At the r²SCAN level, orthorhombic tridymite (silica) (C222_1) shows a theoretical band gap of 6.2 eV. Experiment gives SiO2 (quartz, P3121) a band gap of 9.0 eV (approximate). At the GGA-PBEsol level, BaCaZr2O6 (Cmmm) (remark: doubtful: it includes the strain energy of another functional's geometry) shows an E_form of -3.4 eV/atom. According to PET-OMAD-S (machine-learned potential), LiVO2 (R-3m) (under uniaxial strain of -3% in the [0001] direction) has a softest optical mode frequency at q = 0 (negative if unstable) of 313.7 cm⁻¹. According to PET-MAD-S 1.6+D3(BJ) (machine-learned potential), arsenic triiodide (R-3) (under uniaxial strain of +1% in the [1-100] direction) has a volume per atom of 38 Å³ per atom. Measurements on unstrained AsI3 (R-3) find a volume of 40.19 Å³/atom (diffraction).